Formula  Space group  System  Method  Remark  Result  lab value
Sb4SSe2Te3  Cm  sheet, 1 layer  PBE+D3(BJ)  -  calculated minimum direct band gap 0.962 eV  -
disilicon dinitride oxide  Cmc2₁  (010) surface plane, 5.5 Å film  r2SCAN  -  electron affinity χ 3.39 eV  -
HfNbN2  P-6m2  (11-20) surface, 6.1 Å film  PBE  -  density of states within about 0.2 eV of the Fermi energy 0.499 states/eV per atom  -
MgZn3S2Se2  P3m1  (11-20) surface, 10.0 Å film  PBEsol+D3  doubtful: it includes the strain energy of another functional's geometry  E_surf 0.64 J/m2  -
Sb4SeTe5  Cm  (010) surface, 6.3 Å film  PBE  -  vacuum work function 4.34 eV  -
MnP-type PdGe  Pnma  (010) surface, 5.3 Å film  optB86b-vdW  -  density of states within about 0.4 eV of the Fermi energy 0.434 states/eV per atom  -
α-Sn  Fd-3m  (001) surface, 9.8 Å film, hydrogen-capped  LDA  -  calculated minimum direct band gap 0.626 eV  bulk Sn (α, Fd-3m): band gap = 0.0 eV (300 K)
ScAgGe  P31m  neutral Ag_Ge (next to 3 Ag and 6 Sc), 27-atom cell, from the pure elements  PBEsol  -  E_form 2.14 eV  -
rock-salt thallium bromide  Fm3̄m  (110) surface plane, 13.9 Å film  HSE06@PBE  -  calculated bandgap 3.05 eV  bulk TlBr (CsCl type, Pm-3m): band gap = 2.7 eV (approximate)
C14 ScMn₂  -  -  PBEsol  -  volume per atom 13.3 Å³/atom  -
MoRu₂Al  Fm3̄m  W_Mo, 1 in 8  PBEsol  -  length of lattice vector a 6.058 Å; doped-site bond distance d_avg, averaged over the 8 nearest neighbours 2.612 Å; relative variation of the volume per atom 0.111 %  -
CsInI₂  P3̄m1  (101̄0) surface plane, 17.9 Å film  r2SCAN  -  IP 5.36 eV  -
In₂AlSbAs₂  P3m1  (112̄0) surface plane, 8.7 Å film  r2SCAN  -  IP 5.16 eV  -
Zr₃NbMo₂N₆  Cm  -  LAK  doubtful: it includes the strain energy of another functional's geometry  formation energy per atom -1.12 eV per atom  -
alpha-quartz germanium dioxide  P3₂21  (0001) surface plane, 5.8 Å film  HSE06  -  electron affinity χ 5.90 eV  -
L12 Zr₃Al  -  (111) surface plane, 5.0 Å film  EAM (force field)  -  E_surf 1.19 J/m2  -
B1 magnesium oxide  -  (001) surface plane, 10.4 Å film  LDA  -  calculated bandgap 3.77 eV  bulk MgO (cubic, Fm-3m): band gap = 7.5 eV
rock-salt rubidium chloride  -  (001) surface plane, 13.1 Å film  PBE  -  IP 5.97 eV  -
marcasite-type FeP2  Pnnm  -  LDA  -  calculated bandgap 0.39 eV  band gap = 0.37 eV
Ba₂HfZrO₆  P4/mmm  F_O (next to 2 Zr), 1 in 18  PBEsol  doubtful  total spin magnetic moment of the cell 0.213 Bohr magnetons; highest spin magnetic moment among all atomic sites 0.035 Bohr magnetons  -
rutile MoO2  P42/mnm  (100) surface, 11.7 Å film  AM05  -  density of states within about 0.2 eV of the Fermi energy 0.677 states/eV per atom; spin polarization near E_F -3.71 %; highest spin magnetic moment among all atomic sites 0.924 Bohr magnetons  -
Cd₄ZnSe₅  Cm  -  PET-OMAD-S (machine-learned potential)  -  compression modulus 53 GPa  -
sodium lanthanum sulfide  I4₁/amd  (110) surface plane, 8.1 Å film  PBE  doubtful: it includes the strain energy of another functional's geometry  E_surf 0.77 J/m2  -
HZO  Pmn2₁  Ti_Zr, 1 in 4  r2SCAN  -  length of lattice vector a 3.199 Å; b-axis length 9.624 Å; c 4.805 Å; doped-site bond distance d_avg, averaged over the 6 nearest neighbours 1.994 Å; relative variation of the volume per atom -2.498 %  -
demicheleite-(Br) (bismuth sulfobromide)  -  -  PBE+D3(BJ)  -  length of lattice vector a 8.153 Å; b-axis length 4.054 Å; c 9.730 Å; crystal density 6.629 g/cm3; mean NN distance 2.769 Å; mean interatomic distance between bromine and its 2 nearest neighbouring atoms 3.046 Å  a = 8.155, b = 4.064, c = 9.86 Å (powder X-ray diffraction, on the paper's own axes), density = 6.83 g/cm³ (298 K, X-ray)
TaNb₃N₄  P6̄m2  F_N (next to 3 Nb and 3 Ta), 1 in 16  WC  -  density of states within about 0.4 eV of the Fermi energy 0.261 states/eV per atom  -
Zn₄SnSiGe₂N₈  P1  -  PBE+D3(BJ)  -  calculated bandgap 1.58 eV  -
HfZrS₄  P2₁/m  sheet, 2 layers  PBE+D3(BJ)  doubtful  conduction-band effective mass 0.48 m_e  -
LiCa₃MgB₃N₆  R3̄m  -  PBEsol  -  volume per atom 11.8 Å³/atom  -
L12 YIn₃  -  neutral In_Y, 32-atom cell  PBEsol  -  average outward displacement of the defect's nearest neighbors -0.015 Å; largest host-atom relaxation distance 0.015 Å  -
Hf₂ZrTiN₄  Pmm2  neutral V_N (site 1 of 4), 32-atom cell, from the pure elements  PBE  -  E_form 3.35 eV  -
Th2S3-type titanium(III) oxide  -  (100) surface plane, 3.9 Å film  LDA+U  -  calculated bandgap 0.48 eV  bulk Ti2O3 (corundum, R-3c): band gap = 0.2 eV (optical conductivity)